Calculated properties

Crystal  Symmetry  Case  Functional  Result  measured
CuPb₃O₄  Fmm2, #42  -  rev-vdW-DF2  net magnetic moment 0.00 μB/atom  -
Li₄OS  P4̄3m, #215  -  r²SCAN  formation energy -1.47 eV/atom  -
hcp Pd  P6₃/mmc, #194  -  PET-OMAD-S (machine-learned potential)  volume 14.6 Å³/atom  Pd (Fm-3m): volume 14.71 Å³/atom (diffraction)
La2ScAlO6  P4/mmm  -  HSE  calculated smallest direct gap 4.346 eV  -
wurtzite BeTe  -  uniaxially strained by +1.5% along [112̄0], zero transverse strain  SCAN  energy relative to the unstrained cell 1.843 meV/atom; uniaxial stress, positive in tension 1.744 GPa  -
K2NaWF6  Fm-3m  -  GGA-PBE  calculated band gap 0.00 eV  -
HfN  P63mc  at 5 GPa  GGA-PBE  density of states within about 0.2 eV of the Fermi level 0.673 states/eV per atom  -
MgPbO₂  P4/nmm, #129  uniaxially strained by -0.8% along [001]  GGA-PBEsol  mean transverse strain 0.035 %  -
ordered In₀.₅Al₀.₅N  R3̄m, #166  -  r²SCAN  calculated band gap 2.49 eV  In0.5Al0.5N (alloy, wurtzite, P63mc): optical gap 2.56 eV (film, sputtered on sapphire, degenerate n-type 10^20-10^21 cm-3, Burstein-Moss shifted)
TiMoN₂  P6̄m2, #187  under 4 GPa pressure  PET-OMAD-S (machine-learned potential)  volume 9.4 Å³/atom  -
CoNiPAs  Pmm2, #25  under 8 GPa pressure  r²SCAN  longest distance from Co to its first shell of neighbours 2.536 Å; change in volume -4.033 %  -
HgSnSeTe  R3m, #160  -  SevenNet-l3i5 (machine-learned potential)  bulk modulus 45 GPa  -
Sr₂BN₂Br  R3̄m, #166  -  BLYP  formation energy -1.57 eV/atom  -
AuZn3  Pm-3m  -  GGA-PBEsol  elastic constant C44 25.59 GPa; Poisson's ratio (Hill average) 0.402; longitudinal speed of sound in a polycrystal 3.681 km/s; transverse speed of sound in a polycrystal 1.490 km/s; elastic Debye temperature 205.5 K  -
RuRhNiAl₃  P4mm, #99  -  GGA-PBEsol  density of states within about 0.2 eV of the Fermi level 0.283 states/eV per atom  -
SnGeSiO₆  Cc, #9  -  HSE06@PBE  calculated smallest direct gap 4.629 eV  -